GGA-PBE gives lithium gallium tin oxide (LiGaSn2O6) (R3) a density of 5.970 g/cm³, a mean distance to the nearest neighbour of 2.029 Å, a lattice constant a of 5.306 Å, a lattice constant c of 14.03 Å and a mean distance from the Li site to its 3 nearest neighbours of 2.060 Å.
GGA-PBEsol predicts that HfTa4C5 (tetratantalum hafnium pentacarbide) (R-3m) ((0001) in-plane biaxial strain of +0.5%) has a lattice constant a of 3.178 Å, a lattice constant c of 38.56 Å, a density of 14.22 g/cm³, a mean distance to the nearest neighbour of 2.232 Å, a shortest distance from C to its first shell of neighbours of 2.220 Å and a longest distance from C to its first shell of neighbours of 2.282 Å.
AM05 predicts that L10 FeNi (P4/mmm) has a volume of 10.7 Å³ per atom. In experiments on it, the volume is 11.49 Å³/atom (diffraction).
GGA-PBE predicts that yttrium scandium oxide (Y3ScO6) (Cmc2_1) has a formation energy of -3.61 eV per atom.
GGA-PBEsol predicts that intermetallic RhAg2Cu2Al5 (Cm) (+3% shear, axes [001] and [010]) has a calculated band gap of 0.00 eV.
GGA-PBEsol predicts that copper scandium aluminum oxide (Cu2ScAlO4) (P-3m1) has an electron effective mass of 0.61 electron masses.
DFT-LDA predicts that In8Se5S3 (Pm) (remark: doubtful: it includes the strain energy of another functional's geometry) has a formation energy of -0.55 eV per atom.
RPBE gives TaIrO4 (P21/c) (remark: doubtful: the gap is so narrow that the bands may be inverted) an electron effective mass of 0.85 electron masses.
r2SCAN+rVV10 predicts that PbZnSSe (P3m1) has a hole mass (harmonic mean over directions) of 0.667 m_e.
SevenNet-0 (machine-learned potential) predicts that GaAl3O6 (R3) has a volume of 9.1 Å³ per atom.
GGA-PBE predicts that BaAl2ZrO6 (R32) has a hole mass (harmonic mean over directions) of 1.073 m_e.
rigid-ion Morse (force field) gives SnGeSi2O8 (Pmmm) (+2% biaxial strain in the (001) plane) an energy relative to the unstrained cell of 14.66 meV/atom and a mean in-plane stress, positive in tension of 11.91 GPa.
DFT-LDA predicts that cesium mercury sulfide (Cs2HgS2) (Pbam) ((010) in-plane biaxial strain of +2.4%) (remark: doubtful) has a hole mass (harmonic mean over directions) of 1.883 m_e.
GGA-PBEsol predicts that a 2D slab of SnScSbTe4 (remark: doubtful) has an electron affinity of 4.93 eV.
GGA-PBE predicts that SiSe2 (silicon(IV) selenide) (P6_3/mmc) has a volume of 51.1 Å³ per atom. When SiSe2 (Ibam) is measured, the volume is 28.25 Å³/atom (diffraction).
GGA-PBE predicts that a sheet of BiSbTe3 has an ionization energy of 5.12 eV.